Simulation summary

lutetium fluoride (space group P-3m1), at 8 GPa by PBEsol → static dielectric constant 9.1 [experiment: LuF3 (Pnma) at ambient pressure: static permittivity 9.629 (along b, 295 K, polarized infrared reflectance)]
In3GaSe4 (space group Cm) by RPBE → calculated smallest direct gap 0.443 eV